Task: estimate the optB88-vdW result for a Sb dopant on a Ge site (Sb_Ge) (next to 3 Ni and 3 Pt) in Ni4Pt3Ge3Si [P3m1, trigonal] (doped with 11.1% antimony).
Answer: DOS within ~0.4 eV of E_F 0.411 states/eV per atom

Task: estimate the GGA-PBEsol result for a Ga dopant on a Li site (Ga_Li) in LiFeAs (lithium iron arsenide) [P4/nmm, tetragonal] (doped with 12.5% gallium).
Answer: a-axis length 3.771 angstrom, unit-cell parameter c 5.911 angstrom, ⟨d_NN⟩ (dopant site, 9-fold coordination) 2.663 angstrom and relative change in mean atomic volume -0.437 %

Q: What does GGA-PBE give for a Ge dopant on a P site (Ge_P) in Al5PAs4 [R3m, rhombohedral] (on 1 of 4 sublattice sites) (remark: doubtful)?
A: The total spin moment per cell is 0.487 Bohr magnetons and the highest spin moment of any atom is 0.067 Bohr magnetons.

Q: What does RPBE give for a (11-20)-oriented surface of TaScC2 [R-3m, rhombohedral] (d_slab = 4.8 Å) (remark: doubtful: it includes the strain energy of another functional's geometry)?
A: The surface energy per unit area is 3.23 J m-2.

Q: What does rSCAN give for Ba2AlNbO6 (barium aluminum niobate) [P4/mmm, tetragonal] (remark: doubtful)?
A: The electron band mass is 0.45 mₑ.

Task: estimate the GGA-PBE result for a (11-20)-oriented surface of wurtzite aluminum phosphide [P6_3mc, hexagonal] (d_slab = 7.8 Å).
Answer: ionization energy 5.87 eV

Task: estimate the DFT-LDA result for the (001) surface of B20 MnSi [P213] (8.9 Å film) (remark: doubtful: it includes the strain energy of another functional's geometry).
Answer: surface energy per unit area 2.85 J m-2

When bulk GaSe (P63/mmc) is measured, the smallest direct gap is 1.97 eV (powder, diffuse reflectance).
Q: What does PBEsol+D3(BJ) give for a sheet of beta-GaSe [P63/mmc] (3 layers)?
A: The calculated E_g^dir is 1.407 eV.

Q: What does r2SCAN meta-GGA give for GdScO3 (gadolinium scandate) [P-3m1, trigonal]?
A: The total magnetic moment per atom is 1.40 μB per atom.

Q: What does PBEsol+D3(BJ) give for the (11-20) surface of Al4P2AsSb [R3m] (6.1 Å film)?
A: The electron affinity is 5.05 eV.

Q: What does r2SCAN meta-GGA give for a Se dopant on an As site (Se_As) in Mg2K2SbAs [C2/c, monoclinic] (on 1 of 4 sublattice sites) (remark: doubtful)?
A: The total spin moment per cell is 0.444 Bohr magnetons and the highest spin moment of any atom is 0.020 Bohr magnetons.

Q: What does DFT-LDA give for a (010)-oriented surface of Ga3AlAs4 [Cm, monoclinic] (d_slab = 7.9 Å)?
A: The electron affinity is 4.10 eV.

Task: estimate the r2SCAN+rVV10 result for Ru substituting for Os in ThOs2Si2 [I4/mmm] (1 in 10).
Answer: energy of substitution -0.46 eV

Task: estimate the GGA-PBEsol result for a (110)-oriented surface of L21 FeRu2Si (d_slab = 6.3 Å).
Answer: calculated bandgap energy 0.00 eV

Task: estimate the SevenNet-0 (machine-learned potential) result for Ta3SbO8F4 [Fmmm, orthorhombic].
Answer: ΔH_f -2.55 eV/atom

Q: What does MACE-MPA-0+D3(BJ) (machine-learned potential) give for GaIn3Se4 [Pm, monoclinic]?
A: The V/N is 28.8 Å^3/atom.

Task: estimate the GGA-PBE result for SnSiGe2 [P-4m2, tetragonal].
Answer: K_0 57 GPa

Q: What does r2SCAN meta-GGA give for a (010)-oriented surface of ZrHf3N4 [C2/m, monoclinic] (d_slab = 8.0 Å)?
A: The surface energy per unit area is 2.93 J m-2.

Q: What does GGA-PBE give for a sheet of TiSnSeS3?
A: The enthalpy of mixing from the two-dimensional end members TiSnS4 and TiSnSe4 of the same structure type is -3.449 meV atom⁻¹.

Q: What does PBE+D3 give for GaInP2 [P3m1, trigonal] (remark: doubtful: it includes the strain energy of another functional's geometry)?
A: The ΔH_f is -0.31 eV/atom.

Q: What does GGA-PBEsol give for a (0001)-oriented surface of Ru9Nb2Ta [P-3m1, trigonal] (d_slab = 20.0 Å)?
A: The DOS within ~0.2 eV of E_F is 1.082 states/eV per atom.

Task: estimate the MACE-MPA-0+D3(BJ) (machine-learned potential) result for a sheet of Ga2TeSe [P3m1] (4 layers).
Answer: energy of cleavage 0.37 J m-2

Q: What does PBE0 give for a two-dimensional (2D) nanosheet of Sn2S3Se [C2/m, monoclinic] (1L nanosheet)?
A: The ionization energy is 7.12 eV.

Task: estimate the EAM (force field) result for a (010)-oriented surface of Mo2Ti [Fmmm, orthorhombic] (d_slab = 6.9 Å).
Answer: surface energy per unit area 1.90 J m-2